{"formula": "AlGaPN", "sg": "P3m1", "xc": "GGA-PBEsol", "remark": "without LO-TO splitting", "highest-frequency Γ mode without LO–TO splitting [cm^-1]": 659}
{"formula": "Cd₃BeS₄", "sg": "P-43m", "case": "-0.5% biaxial strain parallel to (001)", "xc": "GGA-PBEsol", "remark": "without LO-TO splitting", "highest-frequency Γ mode without LO–TO splitting [cm^-1]": 480}
{"formula": "Al5P2As3", "sg": "I-4m2", "xc": "r2SCAN+D4", "remark": "without LO-TO splitting", "highest-frequency Γ mode without LO–TO splitting [cm^-1]": 455}
{"formula": "InSnTe", "sg": "R-3m", "xc": "DFT-LDA", "remark": "without LO-TO splitting", "highest-frequency Γ mode without LO–TO splitting [cm^-1]": 204}
{"formula": "Hg2Zn6S5Se3", "sg": "P3m1", "xc": "r²SCAN", "remark": "without LO-TO splitting", "highest-frequency Γ mode without LO–TO splitting [cm^-1]": 334}
{"formula": "GaRhRuHf", "sg": "F-43m", "case": "biaxially strained by +4.5% in the (001) plane, cell otherwise fixed", "xc": "PET-OMat-S (machine-learned potential)", "remark": "without LO-TO splitting", "highest-frequency Γ mode without LO–TO splitting [cm^-1]": 183}
{"formula": "Al₂CuCo₃", "sg": "P4mm", "case": "biaxially strained by +3% in the (001) plane, cell otherwise fixed", "xc": "GGA-PBEsol", "remark": "without LO-TO splitting", "highest-frequency Γ mode without LO–TO splitting [cm^-1]": 317}
{"formula": "TiVSiC₃", "sg": "P3m1", "case": "at 1.5 gigapascals", "xc": "HSE", "remark": "without LO-TO splitting", "highest-frequency Γ mode without LO–TO splitting [cm^-1]": 816}
{"formula": "ZnCdSeTe", "sg": "P3m1", "xc": "Stillinger-Weber (force field)", "remark": "without LO-TO splitting", "highest-frequency Γ mode without LO–TO splitting [cm^-1]": 305}
{"formula": "AgCuZnSiSe4", "sg": "I-4", "xc": "PET-OMat-S (machine-learned potential)", "remark": "without LO-TO splitting", "highest-frequency Γ mode without LO–TO splitting [cm^-1]": 367}
{"formula": "PdGeSe₄", "sg": "P2/m", "xc": "r2SCAN+D3(BJ)", "remark": "without LO-TO splitting", "highest-frequency Γ mode without LO–TO splitting [cm^-1]": 265}
{"formula": "Cd₂MgSeTe₂", "sg": "Cm", "xc": "GGA-PBEsol", "remark": "without LO-TO splitting", "highest-frequency Γ mode without LO–TO splitting [cm^-1]": 278}
{"formula": "AlZn₂CaSi", "sg": "I-4m2", "xc": "GGA-PBEsol", "remark": "without LO-TO splitting", "highest-frequency Γ mode without LO–TO splitting [cm^-1]": 274}
{"formula": "FeNbV₂", "sg": "P4/mmm", "xc": "GGA-PBEsol", "remark": "without LO-TO splitting", "highest-frequency Γ mode without LO–TO splitting [cm^-1]": 295}
{"formula": "Y2O3", "sg": "Pbcn", "case": "at 10 GPa", "measured": "Y2O3 (Ia-3) at ambient pressure: highest zone-centre phonon 592 cm⁻¹ (powder, Raman)", "xc": "r²SCAN", "remark": "without LO-TO splitting", "highest-frequency Γ mode without LO–TO splitting [cm^-1]": 616}
{"formula": "PdCo₄", "sg": "Immm", "xc": "PET-OMat-S (machine-learned potential)", "remark": "without LO-TO splitting", "highest-frequency Γ mode without LO–TO splitting [cm^-1]": 236}
{"formula": "Ga₃InPSb₂As", "sg": "Pmm2", "xc": "SevenNet-l3i5 (machine-learned potential)", "remark": "without LO-TO splitting", "highest-frequency Γ mode without LO–TO splitting [cm^-1]": 317}
{"formula": "HgCd₄SeTe₄", "sg": "I-4m2", "xc": "PET-OMAD-S (machine-learned potential)", "remark": "without LO-TO splitting", "highest-frequency Γ mode without LO–TO splitting [cm^-1]": 168}
{"formula": "MoScN₃", "sg": "Ama2", "xc": "GGA-PBEsol", "remark": "without LO-TO splitting", "highest-frequency Γ mode without LO–TO splitting [cm^-1]": 903}
{"formula": "ZnMoNbTi", "sg": "P4mm", "case": "uniaxial [001] strain of -1%", "xc": "GGA-PBEsol", "remark": "without LO-TO splitting", "highest-frequency Γ mode without LO–TO splitting [cm^-1]": 279}
{"formula": "Li₂KSb", "sg": "R-3m", "xc": "GGA-PBEsol", "remark": "without LO-TO splitting", "highest-frequency Γ mode without LO–TO splitting [cm^-1]": 385}
{"formula": "GaLi₂BO₄", "sg": "I-4", "xc": "GGA-PBEsol", "remark": "without LO-TO splitting", "highest-frequency Γ mode without LO–TO splitting [cm^-1]": 870}
{"formula": "SrPtO3", "sg": "Imma", "xc": "HSE", "remark": "without LO-TO splitting", "highest-frequency Γ mode without LO–TO splitting [cm^-1]": 706}
{"formula": "GaNiPd₂", "sg": "P4/mmm", "xc": "PET-OMat-S (machine-learned potential)", "remark": "without LO-TO splitting", "highest-frequency Γ mode without LO–TO splitting [cm^-1]": 225}
{"formula": "InYI₄", "sg": "C2/m", "xc": "DFT-LDA", "remark": "without LO-TO splitting", "highest-frequency Γ mode without LO–TO splitting [cm^-1]": 182}
{"formula": "Ti₂WMoSi₄", "sg": "Pmm2", "xc": "SevenNet-l3i5 (machine-learned potential)", "remark": "without LO-TO splitting", "highest-frequency Γ mode without LO–TO splitting [cm^-1]": 400}
{"formula": "Pd₃Se₂", "sg": "R32", "case": "at 2.5 gigapascals", "xc": "HSE", "remark": "without LO-TO splitting", "highest-frequency Γ mode without LO–TO splitting [cm^-1]": 229}
{"formula": "Lu₅C", "sg": "R-3m", "case": "keeping the Sc₅C lattice", "xc": "r²SCAN", "remark": "without LO-TO splitting", "highest-frequency Γ mode without LO–TO splitting [cm^-1]": 488}
{"formula": "GaIn₃LuN₅", "sg": "R3m", "xc": "GGA-PBEsol", "remark": "without LO-TO splitting", "highest-frequency Γ mode without LO–TO splitting [cm^-1]": 654}
{"formula": "Ga₄NP₂As", "sg": "Pm", "xc": "r²SCAN", "remark": "without LO-TO splitting", "highest-frequency Γ mode without LO–TO splitting [cm^-1]": 557}
{"formula": "C49 zirconium disilicide", "case": "biaxially strained by -3% in the (001) plane, cell otherwise fixed", "xc": "PET-OMat-S (machine-learned potential)", "remark": "without LO-TO splitting", "highest-frequency Γ mode without LO–TO splitting [cm^-1]": 449}
{"formula": "InZrSc₂", "sg": "P4/mmm", "case": "-2% biaxial strain parallel to (001)", "xc": "GGA-PBEsol", "remark": "without LO-TO splitting", "highest-frequency Γ mode without LO–TO splitting [cm^-1]": 205}